Calculated properties

Q: What does SG4 give for an Ag substitutional on Pd (Ag$_\text{Pd}$) in V$_{2}$CoPd (P4/mmm) (1 in 8)?
A: The near-Fermi-level density of states (DOS, window half-width ≈ 0.4 eV) is 1.101 states/eV per atom.

Q: What does DFT-HSE06 give for a Zn substitutional on Pt (ZnPt) in Pt$_{2}$CuAl (P4/mmm) (1 in 16)?
A: The near-Fermi-level density of states (DOS, window half-width ≈ 0.4 eV) is 0.168 states/eV per atom.

Q: What does DFT-r2SCAN give for Ba$_{2}$Ag$_{4}$Bi$_{3}$Sb (C222)?
A: The near-Fermi-level density of states (DOS, window half-width ≈ 0.4 eV) is 0.355 states/eV per atom.

Q: What does DFT-r2SCAN give for Sn5Ge2Si5 (P3m1)?
A: The near-Fermi-level density of states (DOS, window half-width ≈ 0.4 eV) is 0.079 states/eV per atom.

Task: estimate the AM05 result for a Co substitutional on Ru (CoRu) in Hf$_{2}$RuSi$_{2}$ (C2/m) (1 in 6).
Answer: near-Fermi-level density of states (DOS, window half-width ≈ 0.4 eV) 0.510 states/eV per atom

Task: estimate the HSE12 result for a neutral Fe-on-Ti antisite defect (FeTi) in Ti$_{2}$FeRh$_{5}$B$_{2}$ (P4/mbm) (40-atom cell).
Answer: near-Fermi-level density of states (DOS, window half-width ≈ 0.4 eV) 0.152 states/eV per atom, near-E$_{F}$ spin polarization 20.70 %, total spin moment per cell 23.5 μB and highest spin moment of any atom 3.749 μB

Experimentally, Mn3Ge (P63/mmc) has an ordered moment of 2.5 μB (for Mn, roughly, at 100 K, by neutron diffraction, on a powder).
Task: estimate the DFT (LDA) result for Mn$_{3}$Ge (R-3m).
Answer: near-Fermi-level density of states (DOS, window half-width ≈ 0.4 eV) 1.623 states/eV per atom, near-E$_{F}$ spin polarization 13.80 % and highest spin moment of any atom 1.981 μB

Task: estimate the MS-B86bl result for a neutral vacant Fe site (VFe) (13-fold site) in Fe$_{6}$SiGe$_{2}$ (P31m) (27-atom cell).
Answer: near-Fermi-level density of states (DOS, window half-width ≈ 0.4 eV) 0.537 states/eV per atom, near-E$_{F}$ spin polarization -57.40 %, total spin moment per cell 35.74 μB and highest spin moment of any atom 2.583 μB

Q: What does DFT-HSE06 give for a Sn substitutional on Mo (SnMo) in ZrNbMoN$_{3}$ (P-3m1) (1 in 8)?
A: The near-Fermi-level density of states (DOS, window half-width ≈ 0.4 eV) is 0.287 states/eV per atom.

Task: estimate the DFT-HSE06 result for a neutral vacant Zr site (VZr) (site 2 of 3) in HfZr$_{2}$N$_{3}$ (P-6m2) (48-atom cell).
Answer: near-Fermi-level density of states (DOS, window half-width ≈ 0.4 eV) 0.208 states/eV per atom

Task: estimate the DFT-r2SCAN result for Pt$_{7}$Ni (Fm-3m).
Answer: near-Fermi-level density of states (DOS, window half-width ≈ 0.4 eV) 1.265 states/eV per atom, near-E$_{F}$ spin polarization -29.36 % and highest spin moment of any atom 1.128 μB

Task: estimate the r2SCAN+rVV10 result for MgCrPd6 (Pmmm).
Answer: near-Fermi-level density of states (DOS, window half-width ≈ 0.4 eV) 0.914 states/eV per atom and highest spin moment of any atom 3.470 μB

Q: What does DFT-HSE06 give for a S substitutional on F (SF) in RbCuFCl$_{2}$ (I4/mcm) (1 in 6)?
A: The near-Fermi-level density of states (DOS, window half-width ≈ 0.4 eV) is 0.177 states/eV per atom.

Q: What does r2SCAN+rVV10 give for CoPt$_{4}$Ni$_{3}$ (C2/m)?
A: The near-Fermi-level density of states (DOS, window half-width ≈ 0.4 eV) is 0.720 states/eV per atom, the near-E$_{F}$ spin polarization is -51.72 % and the highest spin moment of any atom is 2.108 μB.

Task: estimate the DFT-HSE06 result for a neutral vacant Rb site (VRb) in RbAgBr$_{3}$ (I4/m) (30-atom cell).
Answer: near-Fermi-level density of states (DOS, window half-width ≈ 0.4 eV) 0.173 states/eV per atom

Task: estimate the DFT-PBEsol result for a Mn substitutional on Co (MnCo) (site 1 of 3) in Sc$_{6}$IrCo$_{5}$ (C2/m) (1 in 15).
Answer: near-Fermi-level density of states (DOS, window half-width ≈ 0.4 eV) 0.575 states/eV per atom, near-E$_{F}$ spin polarization -15.18 %, total spin moment per cell 2.183 μB and highest spin moment of any atom 2.397 μB

Q: What does r2SCAN+SOC give for a neutral Pt-on-Nb antisite (site 2 of 2) in a sheet of PtSnNb2S8 (36-atom cell)?
A: The near-Fermi-level density of states (DOS, window half-width ≈ 0.4 eV) is 0.244 states/eV per atom.

Task: estimate the MS1 result for WMoGe2Si2 (Amm2).
Answer: near-Fermi-level density of states (DOS, window half-width ≈ 0.4 eV) 0.163 states/eV per atom

Task: estimate the DFT-r2SCAN result for a neutral Sr vacancy in Sr2Cu4GeAs3 (P-4m2) (30-atom cell).
Answer: near-Fermi-level density of states (DOS, window half-width ≈ 0.4 eV) 0.355 states/eV per atom

Task: estimate the DFT-PBEsol result for Fe$_{13}$Sn$_{2}$Ge (P4/mmm).
Answer: near-Fermi-level density of states (DOS, window half-width ≈ 0.4 eV) 0.906 states/eV per atom, near-E$_{F}$ spin polarization -22.00 %, highest spin moment of any atom 2.540 μB and mixing energy relative to Fe$_{13}$Ge$_{3}$ and Fe$_{13}$Sn$_{3}$ in the Pm-3m structure 8.794 meV per atom

Task: estimate the DFT-HSE06 result for a neutral vacant Ga site (Va$_\text{Ga}$) in VRh$_{2}$Ga (P4/mmm) (32-atom cell).
Answer: near-Fermi-level density of states (DOS, window half-width ≈ 0.4 eV) 0.599 states/eV per atom

Task: estimate the DFT-PBEsol result for a neutral Te vacancy in Sc6PtTe2 (P31m) (27-atom cell).
Answer: near-Fermi-level density of states (DOS, window half-width ≈ 0.4 eV) 1.169 states/eV per atom

Task: estimate the DFT-PBEsol result for a Mn substitutional on Ru (MnRu) (7-fold site) in Ru$_{3}$Co$_{4}$Ge$_{2}$Si$_{2}$ (P3m1) (1 in 9).
Answer: near-Fermi-level density of states (DOS, window half-width ≈ 0.4 eV) 1.005 states/eV per atom, near-E$_{F}$ spin polarization -5.27 %, total spin moment per cell 4.259 μB and highest spin moment of any atom 1.708 μB

Q: What does DFT-PBEsol give for a neutral Al-on-Sc antisite (next to 1 Ag, 3 Al and 4 Ga) in Sc4AgGa2Al (R-3m) (32-atom cell)?
A: The near-Fermi-level density of states (DOS, window half-width ≈ 0.4 eV) is 0.703 states/eV per atom.